Calculated properties

According to Hartree-Fock+SOC, wolframite-type GaTaO4 (P2/c) has a bulk modulus B of 253 GPa.
At the PET-OMat-S (machine-learned potential) level, MnFe4 (I4/mmm) shows a bulk modulus B of 165 GPa.
At the DFT-PBEsol level, Li2TlCl3 (Immm) shows a bulk modulus B of 29 GPa.
At the MACE-MPA-0 (machine-learned potential) level, Y2Pd5SiGe (P4mm) shows a bulk modulus B of 119 GPa.
At the PET-OMat-S (machine-learned potential) level, Co2AgCu4 (R3m) shows a bulk modulus B of 142 GPa.
At the DFT-PBEsol level, Li6S2Se (I4/mmm) shows a bulk modulus B of 40 GPa.
According to DFT-HSE06, NaCl-type SrS has a bulk modulus B of 52 GPa. Experimentally, SrS (Fm-3m) has a bulk modulus of 58 GPa (powder).
At the DFT-PBEsol level, MgRhIn2 (Cmcm) shows a bulk modulus B of 72 GPa.
At the SevenNet-l3i5 (machine-learned potential) level, Ru5PtAg4Cu4 (P-1) shows a bulk modulus B of 149 GPa.
At the PET-OMat-S (machine-learned potential) level, Cd3HgS2SeTe (Amm2) shows a bulk modulus B of 44 GPa.
At the Stillinger-Weber (force field) level, CdHg3S2Te2 (Amm2) shows a bulk modulus B of 50 GPa.
According to MACE-MPA-0 (machine-learned potential), VCrGe2O8 (Imm2) has a bulk modulus B of 195 GPa.
At the PET-OMat-S (machine-learned potential) level, Ga3AlP2Sb2 (Pmm2) shows a bulk modulus B of 57 GPa.
According to SevenNet-l3i5 (machine-learned potential), Y4ScAu5 (P4/mmm) has a bulk modulus B of 88 GPa.
According to PET-OMat-S (machine-learned potential), Ba2AgAuAs2 (P-6m2) has a bulk modulus B of 49 GPa.
According to SevenNet-0 (machine-learned potential), IrPdPtAgO6 (R3) has a bulk modulus B of 137 GPa.
According to PET-MAD-S 1.6 (machine-learned potential), BaSrPbF6 (Imm2) has a bulk modulus B of 69 GPa.
According to DFT-PBEsol, Hf4ZrC5 (I4/m) has a bulk modulus B of 247 GPa.
According to DFT-PBEsol, Zn2Ge2Sb3P (C2) has a bulk modulus B of 58 GPa.
According to DFT-PBEsol, eta-Ti3N2 has a bulk modulus B of 215 GPa.
According to PET-MAD-S 1.6 (machine-learned potential), Sc2Al3InTe8 (C2/m) has a bulk modulus B of 47 GPa.
At the SevenNet-0 (machine-learned potential) level, Cu3Ta2O8 (P-1) (remark: not the ground state) shows a bulk modulus B of 78 GPa.
According to SevenNet-0 (machine-learned potential), CaY2O4 (Fd-3m) has a bulk modulus B of 109 GPa.
According to DFT-PBEsol, Sr2CN2ClBr (Cm) has a bulk modulus B of 44 GPa.